DFT results

According to DFT (r2SCAN), the Au(Cd) defect in cadmium sulfide (#160) (under -0.75% of biaxial strain in the (111) plane, 1 in 16) has a calculated widest band gap in the vicinity of the Fermi level of 1.128 eV and a calculated E_LUMO − E_HOMO of 0.000 eV. Experiment gives undoped CdS (hexagonal, P63mc) a band gap of 2.42 eV.

At the DFT (LDA) level, the Ta(Hf) defect (site 1 of 2) in HfZrN2 (#164) (16.7% Ta) shows a near-Fermi-level density of states (DOS, window half-width ≈ 0.4 eV) of 0.330 states/eV per atom.

According to PET-MAD-S 1.6 (machine-learned potential), diaspore (HAlO2) (#62) has a V/N of 7.4 A^3/atom. As measured, it has a volume of 7.38 Å³/atom (diffraction).

At the DFT-PBE level, La8O8TeSSe2 (#12) (remark: doubtful: it includes the strain energy of another functional's geometry) shows a ΔE_mix vs. P2/m La4O4SSe and P2/m La4O4TeSe of 10.23 meV per atom.

According to PBE+D3(BJ), a sheet of BiSb3S3Te3 (Cm) (1 layer) has an average distance from each atom to its closest neighbor of 2.682 Å, a distance between the outermost atomic planes of 7.437 Å, a length of lattice vector a of 4.012 Å and a unit-cell parameter b of 14.38 Å.

According to SevenNet-l3i5 (machine-learned potential), the (110) face of TiW6 (#12) (4.3 Å film) has an E_surf of 4.15 J m-2.

According to HSE06@PBE, the (11-20) face of GaAlN2 (#156) (9.5 Å film) has a calculated direct band gap of 3.489 eV.

At the DFT-PBE level, the v(Li)^{0} defect in Li2NbBiO6 (#148) (40-atom cell) shows a calculated widest band gap in the vicinity of the Fermi level of 1.401 eV and a calculated E_LUMO − E_HOMO of 0.000 eV.

According to DFT (r2SCAN), the Sb(Co) defect in cobalt gallate (#141) (1 in 4) (remark: doubtful: the moment doesn't fit the electron count, so bands are partly filled on this k-mesh) has a calculated widest band gap in the vicinity of the Fermi level of 1.236 eV and a calculated E_LUMO − E_HOMO of 0.000 eV. Experiment gives CoGa2O4 (Fd-3m) an optical gap of 3.55 eV (single crystal, melt-grown bulk, ellipsometry).

At the DFT (LDA) level, rutile VO2 (P42/mnm) shows a length of lattice vector a of 4.534 Å and a unit-cell parameter c of 2.723 Å. In experiments on VO2 (P42/mnm), a = 4.554, c = 2.856 Å (rutile, high-temperature metallic phase).

At the DFT (r2SCAN) level, the v(O)^{0} defect in tin dioxide (#137) (24-atom cell, Sn-rich) shows an E_form of 0.88 eV.

According to DFT-PBE, the Cd(Al) defect in InGa2AlO6 (#146) (1 in 4) has an energy of substitution of 7.05 eV.

At the PBE+D3(BJ) level, a sheet of CdGeI4 (#6) (3 layers) shows a VBM depth below vacuum of 5.82 eV.

At the PBE0 level, the Ge(Sn)^{0} defect in SnGeO4 (#14) (24-atom cell) shows a calculated widest band gap in the vicinity of the Fermi level of 2.513 eV and a calculated E_LUMO − E_HOMO of 2.513 eV.

According to DFT (LDA), a sheet of Sn8Te3SSe4 has a conduction band minimum below the vacuum level of 3.69 eV.

According to DFT-PBEsol, the (001) face of Mg2ZnO3 (#139) (12.7 Å film) has a VBM depth below vacuum of 4.52 eV.

At the vdW-DF level, the (11-20) face of silicon carbide (#187) (7.7 Å film) (remark: doubtful: it includes the strain energy of another functional's geometry) shows an E_surf of 1.88 J m-2. Measurements on SiC (phase not stated) find a mean surface energy of 2.8 J/m² (ceramic).

According to DFT-PBE, the (100) face of LaBiAl2O6 (#121) (10.7 Å film) has an average distance from each atom to its closest neighbor of 1.986 Å, a distance between the top and bottom atomic planes of the slab of 10.11 Å and a shortest interatomic distance d_min of 1.824 Å.

According to MS2, the H(i)^{0} defect in tetragonal germanium dioxide (24-atom cell, Ge-rich) (remark: doubtful: it includes the strain energy of another functional's geometry) has an E_form of 2.01 eV.

At the DFT-PBEsol level, the (100) face of LiMgAs (#129) (7.9 Å film) shows an E_surf of 0.83 J m-2.

According to DFT-PBE, the (0001) face of Pt2Bi3Sb (#148) (7.9 Å film) has a work function of 4.08 eV.

At the rev-vdW-DF2 level, a sheet of lead selenide (#63) (1 layer) shows a VBM depth below vacuum of 4.66 eV.

At the DFT-PBEsol level, Pd2NiIr5Si8 (#8) shows a V/N of 14.0 A^3/atom.

According to PBE+D3(BJ), vanadium(III) chloride (#148) has a length of lattice vector a of 5.932 Å, a unit-cell parameter c of 17.18 Å, a volumetric mass density of 2.992 g/cm^3, an average distance from each atom to its closest neighbor of 2.370 Å and a mean interlayer d-spacing of 5.728 Å. Experiment gives VCl3 (R-3) a = 6.012 Å (BiI3 type) and a density of 2.82 g/cm³ (293 K, pyknometry).